When NiPO₄ [Cmcm, orthorhombic] is calculated with r²SCAN+U, the net magnetization is 0.44 Bohr magnetons per atom.

When CoNa₃O₄ [P1̄, triclinic] is calculated with r2SCAN, the ρ_calc is 3.04 g/cm³, the energy relative to competing phases is 57 meV/atom and the E_coh per atom is 3.77 eV/atom.

We ran PBE on cubic V₄GaS₈ and found that its site magnetic moment (max.) is 1.06 μB, its Js is 0.25 T, its absolute spin polarisation at the Fermi level is 99 % and its energy advantage of parallel spin alignment over the best alternative arrangement is 4 meV per magnetic atom. Measurements on V4GaS8 (F-43m) find a saturation moment per atom of 0.062 μB. Measurements on V4GaS8 (rhombohedral lacunar spinel, R3m) find an ordered moment of 0.22 μB (for V, 1.5 K, powder neutron diffraction).

We ran r2SCAN on YNbO4 [P2/c] and found that its optical dielectric constant calculated with r2SCAN is 4.55.

When In₂ZnS₄ [P6₃mc, hexagonal] is calculated with PBE, the ρ_calc is 4.16 g/cm³, the energy relative to competing phases is 62 meV/atom and the E_coh per atom is 3.15 eV/atom. As measured, In2ZnS4 ((III)a layered polytype, R3m) has a density of 4.38 g/cm³.

When Cr₂O₃ [C2/m, monoclinic] is calculated with r²SCAN+U, the site magnetic moment (max.) is 2.32 μB, the Js is 0.00 T and the energy advantage of parallel spin alignment over the best alternative arrangement is -46 meV per magnetic atom. When Cr2O3 (corundum, R-3c) is measured, the ordered moment is 2.76 μB (for Cr).

We ran PBEsol+DMFT at 600 K on BaCrCl4 [I4/mcm] (double counting: following, kelvin: 600) and found that its magnetic-ion contribution to the states at the poorer edge of the DMFT gap (0 if there is no gap or a wide band sets it) is 76 % and its DMFT lasting moment m averaged over the Cr sites is 4.0 μB.

When PbAsF₇ [P1̄, triclinic] is calculated with r2SCAN, the E_form is -2.45 eV/atom.

When Co₃Li₂I₈ [R3̄m, rhombohedral] is calculated with r²SCAN+U, the site magnetic moment (max.) is 2.64 μB, the Js is 0.00 T and the energy advantage of parallel spin alignment over the best alternative arrangement is -3 meV per magnetic atom.

We ran HSE06 on TaNSe [P3m1, trigonal] and found that its computed bandgap is 0.76 eV.

When AuNa₃S₂ [Ibam, orthorhombic] is calculated with DD-r²SCANH with spin-orbit coupling, the computed bandgap is 4.39 eV.

We ran HSE06 on Pd₃S₄Cl₂ [C2/m, monoclinic] and found that its HSE06 band gap is 1.30 eV.